Simulation summary

crystal  space group  case  functional  remark  highest phonon wavenumber at q = 0 (without LO–TO splitting) [1/cm]  experiment
1T-SnS₂  -  +2.4% axial strain along [112̄0] at fixed cross-section  rev-vdW-DF2  without LO-TO splitting  321  unstrained SnS2 (P-3m1): highest zone-centre phonon = 339 cm⁻¹ (single crystal, room-temperature far-infrared reflectivity)
rhombohedral AlN  #160  ε_[0001] = +1.6%, uniaxial  PBEsol  without LO-TO splitting  829  AlN (F-43m): highest zone-centre phonon = 646 cm⁻¹ (film, infrared spectroscopic ellipsometry)
ZrTiPt2Si2  P-4m2  -2.4% biaxial strain in the (100) plane, other dimensions held  PBEsol  without LO-TO splitting  385  -
monoclinic Pt₂ZrS₂Se₄  #12  keeping the ZrSn₂S₂Se₄ lattice  rVV10  without LO-TO splitting  300  -
monoclinic PdSeO₃  #11  -  r2SCAN+rVV10  without LO-TO splitting  780  -
tetragonal SnPtRuSc  #119  -  PET-MAD-S 1.6 (machine-learned potential)  without LO-TO splitting  255  -
trigonal IrLiTe₂  #164  [112̄0]–[11̄00] shear strain: +2.25%  PBEsol  without LO-TO splitting  307  -
tetragonal Ni₂ZrSi₂  #139  -  HSE12s  without LO-TO splitting  484  -
In2Ga2AlAs5  I-4m2  -0.8% biaxial strain in the (001) plane  PBEsol  without LO-TO splitting  364  -
orthorhombic GaYMgO₄  #74  -  r²SCAN  without LO-TO splitting  685  -
orthorhombic GaRuZn  #47  -  HSE06  without LO-TO splitting  301  -
tetragonal Na₂Mg₂SbBi  #99  -  PET-OMat-S (machine-learned potential)  without LO-TO splitting  257  -
orthorhombic AuAgLa₂  #38  -  PBEsol  without LO-TO splitting  123  -
cubic PbCdRhIr  #216  keeping the IrRhCdGa lattice  PET-OMat-S (machine-learned potential)  without LO-TO splitting  210  -
antifluorite Rb₂O  -  -  r²SCAN  without LO-TO splitting  179  -
Pb2Si3Ge5  R3m  -  PET-OMAD-S (machine-learned potential)  without LO-TO splitting  367  -
trigonal OsBaAsO₆  #149  -  PBEsol  not the ground state; doubtful; without LO-TO splitting  701  -
CdHg4SSe4  I-4m2  -  PET-OMAD-S (machine-learned potential)  without LO-TO splitting  228  -
stannite ZnCu₂GeS₄  -  -  HISS  without LO-TO splitting  407  -
tetragonal NiCrBaAs₂  #119  P = 12 GPa  SevenNet-l3i5 (machine-learned potential)  doubtful: it relaxed to a cell whose proportions differ from the given one's by over 8%; without LO-TO splitting  262  -
tetragonal B₃N₂P  #119  ε_[100] = +4.5%, uniaxial  PET-OMat-S (machine-learned potential)  without LO-TO splitting  965  -
tetragonal GaZn₂AgTe₄  #121  -  MACE-MPA-0 (machine-learned potential)  without LO-TO splitting  191  -
Cu2Ga2Sn  P-3m1  -  PBEsol  without LO-TO splitting  174  -
ScBiO2I2  P4mm  on the lattice of YBiO2I2  SevenNet-l3i5+D3(BJ) (machine-learned potential)  without LO-TO splitting  469  -